First-principles data

O3TiV [No. 155], neutral vacancy on the oxygen sublattice (v_O) (site 1 of 2), 40-atom simulation cell by r2SCAN meta-GGA (remark: not the ground state) => average nearest-neighbor outward relaxation at the defect site 0.011 Å, maximum change in position of a host atom 0.106 Å
Mn2As [F-43m] by GGA-PBEsol (remark: doubtful) => mean atomic volume 14 A^3/atom; vs measured: Mn2As (P4/nmm): volume 14.86 Å³/atom (diffraction)